{"compound": "SnSb2Se2Te2", "space_group": "R3m, #160", "system": "free-standing 2D crystal, 1 layer", "method": "HSE06 hybrid DFT", "computed band gap [eV]": 0.5}
{"compound": "AlGa2NP2 (010) surface", "space_group": "Cm, #8", "system": "5.5 Å film", "method": "PBE0@PBE", "computed band gap [eV]": 2.3}
{"compound": "MgZnO2", "space_group": "Cmmm", "method": "DFT (PBEsol)", "computed band gap [eV]": 2.0, "lab value": "MgZnO2 (alloy, P63mc): band gap 4.5 eV (film)"}
{"compound": "ordered Cd0.2Hg0.8S (100) surface", "space_group": "Imm2, #44", "system": "6.2 Å film", "method": "HSE06 hybrid DFT", "computed band gap [eV]": 1.9}
{"compound": "quartz (silica)", "space_group": "P3221, #154", "system": "(0001) face, 12.7 Å film", "method": "r2SCAN meta-GGA", "computed band gap [eV]": 4.5, "lab value": "bulk SiO2 (hexagonal, P3121): band gap 8.9 eV (direct)"}
{"compound": "YScInN3", "space_group": "P3m1", "system": "(11-20) surface, 10.1 Å film", "method": "HSE06 hybrid DFT", "computed band gap [eV]": 1.9}
{"compound": "PtHfSi (001) surface", "space_group": "Pnma, #62", "system": "15.0 Å film", "method": "vdW-DF2", "computed band gap [eV]": 0.0}
{"compound": "magnesium tin nitride (MgSnN2)", "space_group": "R3m, #160", "system": "(11-20) face, 8.4 Å film", "method": "DFT (PBE)", "computed band gap [eV]": 0.2, "lab value": "bulk MgSnN2 (alloy, Fm-3m): band gap 2.3 eV"}
{"compound": "AlTaO4", "space_group": "I-4m2", "system": "(100) surface, 5.7 Å film", "method": "HSE06@PBE", "computed band gap [eV]": 3.8}
{"compound": "MoSeTe", "space_group": "P63mc, #186", "system": "free-standing 2D crystal, 4 layers", "method": "DFT-LDA", "computed band gap [eV]": 0.0}
{"compound": "AlIn2Sb3 (11-20) surface", "space_group": "P3m1, #156", "system": "9.1 Å film", "method": "HSE06@PBE", "computed band gap [eV]": 1.3}
{"compound": "Sn3ZnO4", "space_group": "I4mm, #107", "method": "r²SCAN+D3(BJ)-ATM", "computed band gap [eV]": 1.5}
{"compound": "hcp Sc", "space_group": "P63/mmc", "system": "(0001) surface, 20.3 Å film", "method": "DFT-LDA", "computed band gap [eV]": 0.0, "lab value": "bulk Sc (P63/mmc): band gap 0 eV (a metal, no gap)"}
{"compound": "scheelite-type NaO4I", "space_group": "I41/a, #88", "method": "DFT-LDA", "computed band gap [eV]": 1.7}
{"compound": "Li2Cs2SiO4", "space_group": "P-1, #2", "method": "HSE06 hybrid DFT", "computed band gap [eV]": 5.3}
{"compound": "zinc silicon nitride (ZnSiN2)", "space_group": "P3m1, #156", "system": "(11-20) face, 6.2 Å film", "method": "HSE06@PBE", "computed band gap [eV]": 2.6}